Simulation summary

With DFT-PBEsol, we obtain for rutile ZnF2 (P42/mnm) a density of 4.907 g/cm³, a lattice constant a of 4.722 Å, a lattice constant c of 3.138 Å and a mean distance from the Zn site to its 6 nearest neighbours of 2.039 Å. Experimentally, it has a density of 4.96 g/cm³ (rutile, X-ray) and a = 4.703, c = 3.134 Å (296 K). With DFT-PBEsol, we obtain for ordered NbAs0.5P1.5 (Cm) a bulk modulus of 158 GPa. Calculations on β-zirconium nitride chloride (at p = 3 GPa) with PET-OMat-S+D3(BJ) (machine-learned potential) yield a volume of 16.2 Å³ per atom. Measurements on ZrNCl (R-3m) at ambient pressure find a volume of 17.29 Å³/atom (diffraction). With DFT-PBEsol, we obtain for T2-MgAl2C2 (-1% uniaxial deformation along [11-20]) (remark: without LO-TO splitting) a highest zone-center phonon of 661 cm⁻¹. With DFT-PBEsol, we obtain for MoPt2-type VPt2 (remark: without LO-TO splitting) a highest zone-center phonon of 234 cm⁻¹. Calculations on ordered Cd0.5Zn0.5S (P-4m2) with Stillinger-Weber (force field) yield a volume of 22.2 Å³ per atom. With CHGNet 0.3.0 (machine-learned potential), we obtain for hexagonal close-packed strontium (remark: without LO-TO splitting) a highest zone-center phonon of 87 cm⁻¹. Calculations on hcp Re (P63/mmc) (+2.4% biaxial strain in the (0001) plane, other dimensions held) with revPBE (remark: doubtful) yield a mean Fermi velocity of 4.529 10⁵ m/s. With DFT-PBEsol, we obtain for Pb2CdTe3 (P-3m1) a formation energy of -0.33 eV per atom. With DFT-PBEsol, we obtain for indium(III) phosphide (InP) (+1.5% uniaxial deformation along [001]) a density of 4.758 g/cm³, a mean distance to the nearest neighbour of 2.547 Å, a shortest distance from In to its first shell of neighbours of 2.547 Å, a longest distance from In to its first shell of neighbours of 2.547 Å and a mean transverse strain of -0.531 %. In the lab, unstrained InP (F-43m) shows a density of 4.787 g/cm³ (300 K). Calculations on Heusler TiCu2In with DFT-r2SCAN yield a density of states within about 0.2 eV of the Fermi level of 0.447 states/eV per atom and a mean Fermi velocity of 4.783 10⁵ m/s. With DFT-PBE, we obtain for bcc tantalum metal ((001) plane strained biaxially by +1.5%) a resistivity times mean free path, ρλ (in the basal plane) of 4.470 10⁻¹⁶ Ω m², a resistivity times mean free path, ρλ (along c) of 4.114 10⁻¹⁶ Ω m², an energy relative to the unstrained cell of 5.048 meV/atom and a mean in-plane stress, positive in tension of 3.076 GPa.